DFT results

PET-MAD-S 1.6 (machine-learned potential) run on B1 SiC finished: volume = 8.2 Å³ per atom [experimental value: SiC (27-layer polytype, R3m): volume = 10.34 Å³/atom (diffraction)]
DFT-PBEsol run on Y2Re4SiGeC2 (Amm2, No. 38), (001) in-plane biaxial strain of -3.6%, no out-of-plane cell relaxation (remark: doubtful: the average over energy may be far from the value at the Fermi level itself, and can even change the other way) finished: electronic density of states near the Fermi level (within about 0.2 eV) = 0.467 states/eV per atom